Simulation summary

compound  space group  case  expt.  functional  remark  result
orthorhombic SnSrO3  #62  silver on the strontium site, 1 in every 8 substituted  undoped SnSrO3 (orthorhombic perovskite, Pnma): band gap = 4.27 eV (indirect)  MGGAC  -  calculated largest gap near E_F 2.438 eV; calculated ε(lowest unoccupied) − ε(highest occupied) 0.488 eV
SnMgPAs  #24  sulfur on the arsenic site, 1 in every 8 substituted  -  mBJ  -  calculated largest gap near E_F 1.284 eV; calculated ε(lowest unoccupied) − ε(highest occupied) 0.000 eV
Zn2CdMg2Se5  #1  neutral missing magnesium atom (site 2 of 2), calculated in a cell of 30 atoms  -  HSE06  doubtful: the moment doesn't fit the electron count, so bands are partly filled on this k-mesh  calculated largest gap near E_F 1.995 eV; calculated ε(lowest unoccupied) − ε(highest occupied) 0.000 eV; total spin magnetic moment of the cell 1 μ_B; largest local magnetic moment (spin contribution) 0.375 μ_B
RuOsTe4  P2/m  -  -  HSE06  -  calculated largest gap near E_F 1.097 eV; calculated ε(lowest unoccupied) − ε(highest occupied) 1.097 eV
Au3Rb2Fr  #123  neutral missing gold atom (next to 6 Au and 8 Rb), calculated in a cell of 24 atoms  -  GAM  -  calculated largest gap near E_F 0.825 eV; calculated ε(lowest unoccupied) − ε(highest occupied) 0.000 eV
FeAsO4  #5  neutral arsenic-on-iron antisite defect, calculated in a cell of 24 atoms  -  r2SCAN  -  calculated largest gap near E_F 1.730 eV; calculated ε(lowest unoccupied) − ε(highest occupied) 1.730 eV
Al3Sc4N7  #8  neutral missing scandium atom (site 2 of 4), calculated in a cell of 42 atoms  -  HISS  doubtful  calculated largest gap near E_F 1.235 eV; total spin magnetic moment of the cell 1 μ_B
TaGaO4  #30  neutral missing oxygen atom (next to 2 Ga and 1 Ta), calculated in a cell of 24 atoms  undoped TaGaO4 (P2/c): band gap = 4.61 eV (powder, diffuse reflectance)  HSE06  -  calculated largest gap near E_F 2.920 eV; calculated ε(lowest unoccupied) − ε(highest occupied) 2.920 eV
Cu3CsO2  #164  manganese on the copper site, 1 in every 18 substituted  -  HISS  -  calculated largest gap near E_F 1.912 eV; calculated ε(lowest unoccupied) − ε(highest occupied) 1.912 eV; total spin magnetic moment of the cell 4 μ_B; largest local magnetic moment (spin contribution) 3.656 μ_B
CuZn2AlTe4  I-42m  Pb substituting for Al, 1 in 5  -  B3LYP  -  calculated largest gap near E_F 0.856 eV; total spin magnetic moment of the cell 1 μ_B; largest local magnetic moment (spin contribution) 0.118 μ_B
Mg2Pb3S5  C2/m  Na substituting for Mg, 1 in 6  -  BEEF-vdW  -  calculated largest gap near E_F 0.804 eV; calculated ε(lowest unoccupied) − ε(highest occupied) 0.000 eV
Y3NO3  #166  neutral missing yttrium atom (next to 2 N and 4 O), calculated in a cell of 28 atoms  -  DSH  doubtful: the moment doesn't fit the electron count, so bands are partly filled on this k-mesh  calculated largest gap near E_F 1.317 eV; calculated ε(lowest unoccupied) − ε(highest occupied) 0.000 eV; total spin magnetic moment of the cell 2 μ_B; largest local magnetic moment (spin contribution) 0.797 μ_B
PdCs2H2  #139  neutral missing palladium atom, calculated in a cell of 25 atoms  -  revPBE0  -  calculated largest gap near E_F 2.981 eV; calculated ε(lowest unoccupied) − ε(highest occupied) 2.981 eV
gamma-InSe  -  iron on the selenium site (site 1 of 2), 1 in every 14 substituted  undoped InSe (R3m): band gap = 1.26 eV (300 K, Photoluminescence)  HSE06  -  calculated largest gap near E_F 0.797 eV; calculated ε(lowest unoccupied) − ε(highest occupied) 0.000 eV; total spin magnetic moment of the cell 4 μ_B; largest local magnetic moment (spin contribution) 3.333 μ_B
ordered Mg0.5Hg0.5I  #194  chlorine on the iodine site, x_Cl = 25%  -  r2SCAN  -  calculated largest gap near E_F 3.051 eV; calculated ε(lowest unoccupied) − ε(highest occupied) 3.051 eV
BaSiO3  P212121  Ge substituting for Si, 1 in 8  -  DD-RSH-CAM  -  calculated largest gap near E_F 8.441 eV; calculated ε(lowest unoccupied) − ε(highest occupied) 8.441 eV
Al3GaIn3P7  #44  neutral interstitial lithium atom, calculated in a cell of 28 atoms  -  LDA  -  calculated largest gap near E_F 1.266 eV; calculated ε(lowest unoccupied) − ε(highest occupied) 0.000 eV
HgCdMg2Te4  #82  neutral interstitial tellurium, calculated in a cell of 32 atoms  -  r2SCAN+rVV10  -  calculated largest gap near E_F 0.901 eV; calculated ε(lowest unoccupied) − ε(highest occupied) 0.901 eV
Al2Ga5As3Sb4  #44  neutral aluminum-on-arsenic antisite defect (next to 1 Al and 3 Ga), calculated in a cell of 28 atoms  -  r2SCAN-L  -  calculated largest gap near E_F 0.316 eV; calculated ε(lowest unoccupied) − ε(highest occupied) 0.000 eV
CdI2  -  mercury on the cadmium site in a sheet, 1 in every 12 substituted  -  HSE03  -  calculated largest gap near E_F 2.603 eV; calculated ε(lowest unoccupied) − ε(highest occupied) 2.603 eV
Na2CdPbO4  P2/m  -  -  HSE06  -  calculated largest gap near E_F 2.064 eV; calculated ε(lowest unoccupied) − ε(highest occupied) 2.064 eV
GeSe  Cm  -  GeSe (Pnma): band gap = 1.08 eV (powder, optical reflectance)  HSE06  -  calculated largest gap near E_F 1.100 eV; calculated ε(lowest unoccupied) − ε(highest occupied) 1.100 eV
BaBr2F8  #82  neutral missing barium atom (12-fold site), calculated in a cell of 44 atoms  -  r2SCAN+rVV10  -  calculated largest gap near E_F 3.733 eV; calculated ε(lowest unoccupied) − ε(highest occupied) 0.000 eV
BaRhSbO6  P312  -  -  optB88-vdW  -  calculated largest gap near E_F 1.607 eV; calculated ε(lowest unoccupied) − ε(highest occupied) 0.000 eV
Sn2V2S3Se5  -  neutral missing sulfur atom (site 1 of 3) in a sheet, calculated in a cell of 36 atoms  -  HSE06  doubtful  calculated largest gap near E_F 0.886 eV
Ga4In4Se5Te3  #6  neutral gallium-on-indium antisite defect (site 1 of 4), calculated in a cell of 32 atoms  -  HSE06+D3(BJ)  -  calculated largest gap near E_F 1.150 eV; calculated ε(lowest unoccupied) − ε(highest occupied) 1.150 eV
KGeCl3  P-1  neutral Cl vacancy (4-fold site), 30-atom cell  -  r2SCAN  -  calculated largest gap near E_F 1.871 eV; calculated ε(lowest unoccupied) − ε(highest occupied) 1.085 eV
HgPbSSe  #156  antimony on the lead site, x_Sb = 25%  -  vdW-DF-cx  -  calculated largest gap near E_F 0.553 eV; calculated ε(lowest unoccupied) − ε(highest occupied) 0.000 eV
Ba2NCl  #166  -  -  DD-PBE0  -  calculated largest gap near E_F 2.415 eV; calculated ε(lowest unoccupied) − ε(highest occupied) 2.415 eV
ZrCu2STe2  #2  neutral missing tellurium atom (4-fold site), calculated in a cell of 24 atoms  -  PBEsol0  doubtful: the moment doesn't fit the electron count, so bands are partly filled on this k-mesh  calculated largest gap near E_F 0.534 eV; calculated ε(lowest unoccupied) − ε(highest occupied) 0.000 eV; total spin magnetic moment of the cell 1.5 μ_B; largest local magnetic moment (spin contribution) 0.617 μ_B
Al3GaP2As2  #115  -  -  HSE06  -  calculated largest gap near E_F 2.187 eV; calculated ε(lowest unoccupied) − ε(highest occupied) 2.187 eV
CdAg2GeTe4  #82  neutral cadmium-on-germanium antisite defect, calculated in a cell of 32 atoms  -  PBEsol  -  calculated largest gap near E_F 0.450 eV; calculated ε(lowest unoccupied) − ε(highest occupied) 0.000 eV